crystal, symmetry, case, theory, remark, result, experiment
LaRh₄Y₃, "Cm, no. 8", -, HSE12+SOC, -, calculated band gap 0.00 eV, -
C₃Nb₃Zr, "R3m, no. 160", at 3 GPa, r²SCAN, "doubtful: the average over energy may be far from the value at the Fermi level itself, and can even change the other way", DOS near E_F (about ±0.2 eV) 0.632 states/eV per atom, -
HfN (hafnium(III) nitride), "P6₃/mmc, no. 194", -, r²SCAN-L, -, atomic volume 11.6 Å^3/atom, HfN (Fm-3m): volume = 11.53 Å³/atom (diffraction)
spinel MgO₄V₂, -, +0.8% uniaxial strain along [001], GGA-PBEsol, not the ground state, net magnetic moment μ 0.54 μ_B/atom, -